Calculated properties

With PBE0@PBE, we obtain for trigonal W$_2$Se$_3$Te (P3m1) (under 8 GPa pressure) a computed VBM–CBM gap of 1.48 eV.
Calculations on α-NaOH (Cmcm) with DFT-LDA yield a computed VBM–CBM gap of 2.61 eV.
Calculations on rhombohedral AlBN$_2$ (R3m) (-0.5% strain applied along the [0001] axis) with HSE06@PBE yield a computed VBM–CBM gap of 4.49 eV.
With DFT (PBEsol), we obtain for orthorhombic titanium vanadium oxide (TiVO$_4$) (Pnc2) ((100) plane strained biaxially by -2.4%) a computed VBM–CBM gap of 0.00 eV.
Calculations on 6H-SiC (P63mc) with PBE0 yield a computed VBM–CBM gap of 3.71 eV. Measurements on SiC (P63mc) find a band gap of 3.0 eV (6H, indirect).
With LAK, we obtain for monoclinic magnesium zinc oxide (MgZn$_3$O$_4$) (Cm) a computed VBM–CBM gap of 2.02 eV. In experiments on Mg0.25Zn0.75O (alloy, wurtzite, P63mc), the band gap is 3.8 eV (film, 300 K, optical absorption).
With DFT-LDA, we obtain for a sheet of Sb2SeTe2 (+3% uniaxial strain along a shortest lattice vector, other dimensions held) a computed VBM–CBM gap of 0.38 eV.
Calculations on hexagonal VBC (P$\bar{6}$m2) (lattice fixed to that of MoBC) with DFT (PBEsol) yield a computed VBM–CBM gap of 0.00 eV.
Calculations on CdHg4Te5 (I-4m2) (-1.5% biaxial strain in the (100) plane) with DFT (PBE) yield a computed VBM–CBM gap of 0.00 eV. As measured, unstrained Hg0.8Cd0.2Te (alloy, F-43m) has a band gap of 0.16 eV (298 K, optical absorption).
With revPBE, we obtain for tetragonal tungsten oxide (WO$_3$) (P$\bar{4}$2$_1$m) a computed VBM–CBM gap of 1.36 eV. In experiments on WO3 (P21/c), the band gap is 2.8 eV (approximate).
With HSE06 hybrid DFT, we obtain for orthorhombic niobium oxide (Nb$_2$O$_5$) (Pmmn) a computed VBM–CBM gap of 3.40 eV. Experiment gives Nb2O5 (amorphous) a band gap of 3.4 eV.
With r²SCAN+D3(BJ), we obtain for gray Se (+3% biaxial (0001) strain at constant perpendicular cell length) a computed VBM–CBM gap of 1.23 eV. In the lab, unstrained Se (gray, helical chains, P3121) shows a band gap of 1.84 eV.
Calculations on trigonal MoW$_4$CAs$_4$ (P3m1) ((11$\bar{2}$0) plane strained biaxially by -2.25%) with LAK yield a computed VBM–CBM gap of 0.00 eV.
Calculations on trigonal magnesium cadmium sulfide (MgCdS$_2$) (P3m1) with PBE0@PBE yield a computed VBM–CBM gap of 3.69 eV.
With PBE0, we obtain for InScO3 (P63/mmc) a computed VBM–CBM gap of 4.47 eV.
Calculations on rhombohedral strontium lead chloride (SrPbCl$_4$) (R$\bar{3}$m) (+3% strain applied along the [11$\bar{2}$0] axis) with r2SCAN meta-GGA yield a computed VBM–CBM gap of 4.66 eV.
Calculations on monoclinic gallium tin oxide (Ga$_4$SnO$_8$) (C2/m) with PBE0@PBE yield a computed VBM–CBM gap of 4.63 eV.
With r2SCAN meta-GGA, we obtain for L11 CoPt (R-3m) a computed VBM–CBM gap of 0.00 eV. In the lab, CoPt (phase not stated) shows a band gap of 0 eV (metallic, no gap).
With DFT (PBE), we obtain for a two-dimensional structure of NbTaIn$_2$P$_4$Cl$_4$ a computed VBM–CBM gap of 0.43 eV.
Calculations on rutile TiO$_2$ (under 5 GPa pressure) with DFT-LDA yield a computed VBM–CBM gap of 1.76 eV. Experimentally, TiO2 (rutile, P42/mnm) at ambient pressure has a band gap of 3.0 eV (bulk).
Calculations on PtAg3 (Cmmm) with RPBE+SOC yield a computed VBM–CBM gap of 0.00 eV.
Calculations on NaSbSe2 (R-3m) with HSE06@PBE yield a computed VBM–CBM gap of 1.17 eV. Experimentally, NaSbSe2 (Fm-3m) has a band gap of 1.3 eV (298 K, approximate).
Calculations on cubic perovskite HfSrO$_3$ with RPBE yield a computed VBM–CBM gap of 3.87 eV. In the lab, it shows a band gap of 6.1 eV (cubic perovskite).
With r²SCAN+D3(BJ)-ATM, we obtain for trigonal WSiGe (P3$_2$12) (remark: doubtful: the gap is so narrow that the bands may be crossed or inverted) a computed VBM–CBM gap of 0.02 eV.
Calculations on GeBi2Sb2Te7 (P3m1) (-1.5% biaxial strain in the (0001) plane) with r2SCAN meta-GGA yield a computed VBM–CBM gap of 0.41 eV.
With DFT (PBEsol), we obtain for NiIn3 (Pm-3m) a computed VBM–CBM gap of 0.00 eV.
With DFT (PBE), we obtain for orthorhombic C$_3$Si$_5$ (Amm2) a computed VBM–CBM gap of 0.00 eV.
Calculations on CdZnSSe (Pmm2) (+2% biaxial strain in the (010) plane, other dimensions held) with HSE06@PBE yield a computed VBM–CBM gap of 1.67 eV. Experimentally, Cd0.5Zn0.5S0.5Se0.5 (wurtzite, P63mc) has a band gap of 2.45 eV (film, 300 K, optical transmission).
With DFT (PBE), we obtain for monoclinic MnPS$_3$ (C2/m) a computed VBM–CBM gap of 1.01 eV. As measured, MnPS3 (C2/m) has an optical gap of 3.0 eV (monoclinic).
With HSE06@PBE, we obtain for a two-dimensional structure of molybdenum chloride (MoCl$_3$) (biaxially strained in plane by +2.4%) a computed VBM–CBM gap of 0.62 eV.
Calculations on CoAl3 (Pm-3m) (-3% uniaxial strain along [111]) with DFT (PBEsol) yield a computed VBM–CBM gap of 0.00 eV.
With r²SCAN0, we obtain for ScSbSeTe2 (P21/m) a computed VBM–CBM gap of 1.96 eV.